Simulation summary

r²SCAN+D3(BJ) gives ordered Mg₀.₆Zn₀.₄O in No. 12 (biaxial ε∥ = -1.5%, (010) plane) a calculated smallest direct gap of 3.980 eV.
Experimentally, Ca4Bi6O13 (Amm2) at ambient pressure has a band gap of 2.82 eV (powder, diffuse reflectance). hybrid DFT (HSE06) predicts that Ca₄Bi₆O₁₃ in No. 38 (P = 15 GPa) has a calculated smallest direct gap of 2.734 eV.
hybrid DFT (HSE06) predicts that InAl2P2As in Imm2 has a calculated smallest direct gap of 1.920 eV.
Experimentally, SiC (cubic, F-43m) at ambient pressure has a smallest direct gap of 6.0 eV (300 K). hybrid DFT (HSE06) gives 15R-SiC (P = 5 GPa) a calculated smallest direct gap of 4.282 eV.
M05-2X predicts that Sb₃InSe₂S₂Te₂ in No. 8 (constrained to the Sb₃GaSe₂S₂Te₂ lattice) has a calculated smallest direct gap of 2.667 eV.
DFT (LDA) gives Y₂H₂SeS₃ in No. 6 (+0.75% [010] uniaxial strain) a calculated smallest direct gap of 2.125 eV.
B3LYP gives ordered Al₀.₅Ga₁.₅S₃ in No. 1 a calculated smallest direct gap of 3.163 eV.
optB88-vdW predicts that MgCd3S2Te2 in Pm (on the lattice of MgZn3S2Te2) has a calculated smallest direct gap of 0.928 eV.
M06-SX predicts that Ga₄NPSbAs in No. 82 has a calculated smallest direct gap of 1.681 eV.
DFT-PBEsol gives NaH2N in P21/m a calculated smallest direct gap of 1.969 eV.
hybrid DFT (HSE06) gives Ba2TcH7 in Cm a calculated smallest direct gap of 2.847 eV.
DFT-PBEsol gives PbS₂ in No. 58 a calculated smallest direct gap of 0.796 eV.